Co3Fe (C2/m) by EAM (force field) => shear modulus (Hill average) 51.53 GPa, Young's modulus (Hill average) 139.9 GPa, Poisson's ratio (Hill average) 0.358, longitudinal speed of sound in a polycrystal 5.198 km/s, transverse speed of sound in a polycrystal 2.446 km/s, elastic Debye temperature 366.2 K
Co<sub>2</sub>Cu (P-3m1), -1.5% biaxial strain in the (0001) plane by PET-OMat-S (machine-learned potential) => volume 10.9 Å³/atom
RbI (P63/mmc), at 1 GPa by PET-MAD-S 1.6 (machine-learned potential) => volume 46.6 Å³/atom [experiment: RbI (Fm-3m) at ambient pressure: volume = 49.21 Å³/atom (diffraction)]
LuFe<sub>2</sub>O<sub>4</sub> (R-3m), spins ferromagnetic by r2SCAN => magnetic moment 1.29 μB/atom [experiment: LuFe2O4 (charge-ordered layered rhombohedral-derived, R-3m): saturation moment per atom = 0.4143 μB (magnetisation)]